Computed values

β-Li<sub>3</sub>TaO<sub>4</sub> / r²SCAN / formation energy per atom: -2.71 eV per atom
Si2Se in Cmcm / r2SCAN+rVV10 / ρ: 3.27 g cm⁻³ / ΔE vs. competing phases: 53 meV per atom / atomisation energy per atom: 4.31 eV per atom / DOS at E<sub>F</sub>: 0.01 per eV per atom
half-Heusler LiInSn in No. 216 / the RPA on a second structure type (on r2SCAN's orbitals) / RPA total energy of the ZrBeSi-type polymorph relative to this structure: 75 meV per atom / abs(ΔE<sub>RPA</sub>) vs. the ZrBeSi-type phase: 75 meV per atom
MgMn<sub>2</sub>SnO<sub>6</sub> in No. 146 / r2SCAN+U / max. atomic moment: 4.05 Bohr magnetons / μ<sub>0M</sub>: 0.86 T / energy gain of the FM state over the most stable alternative spin configuration: 23 meV per magnetic atom
Fe<sub>2</sub>Co<sub>13</sub> in No. 2 / r²SCAN / max. atomic moment: 2.91 Bohr magnetons / μ<sub>0M</sub>: 2.08 T / magnitude of the spin polarization at the Fermi level: 61 % / energy gain of the FM state over the most stable alternative spin configuration: 81.2 meV per magnetic atom
LaMn4Si2 in P42/mnm / r²SCAN / ρ: 5.66 g cm⁻³ / ΔE vs. competing phases: 8 meV per atom / atomisation energy per atom: 4.18 eV per atom / DOS at E<sub>F</sub>: 0.42 per eV per atom
YF<sub>3</sub> in No. 221 / diffusion Monte Carlo on cohesion (with LDA's fixed nodes) / diffusion Monte Carlo cohesive energy: 6.20 eV per atom [experiment: YF3 (Pnma): cohesive energy = 6.14 eV per atom (heats of formation)]
MgBeSi<sub>2</sub>As<sub>4</sub> in No. 82 / r²SCAN / bulk modulus B<sub>0</sub>: 73 GPa
AgAlSnTe<sub>4</sub> in No. 82 / HSE / theoretical lowest direct bandgap: 1.61 eV / theoretical electronic band gap E<sub>g</sub> with SOC included: 0.93 eV
Nb6Mo5Ir in Immm / r²SCAN / net magnetization: 0.00 μ_B/atom
Ti<sub>3</sub>Pd<sub>2</sub> in No. 123, (110) face / r²SCAN / γ<sub>surf</sub>: 1.84 J/m²
BaCaCoN<sub>2</sub> in No. 12 / r²SCAN / formation energy per atom: -0.66 eV per atom
Fe<sub>2</sub>O<sub>3</sub> in No. 206 / r²SCAN / shear modulus of elasticity: 77 GPa / modulus of elasticity: 204 GPa [experiment: Fe2O3 (R-3c): Young's modulus = 228 GPa (298 K); Fe2O3 (α-Al2O3 type (trigonal), R-3c): shear modulus = 91.04 GPa (polycrystal, 298 K, resonance)]
Th<sub>2</sub>S<sub>3</sub> in No. 62 / r²SCAN / ρ: 7.92 g cm⁻³ / ΔE vs. competing phases: 0 meV per atom / atomisation energy per atom: 6.38 eV per atom / DOS at E<sub>F</sub>: 0.43 per eV per atom [experiment: density = 7.87 g/cm³ (given as specific gravity)]
InAl3As4 in P-43m / r²SCAN / ion-clamped dielectric constant (r²SCAN): 8.98
Sc3Pb in I4/mmm / r²SCAN / formation energy per atom: -0.34 eV per atom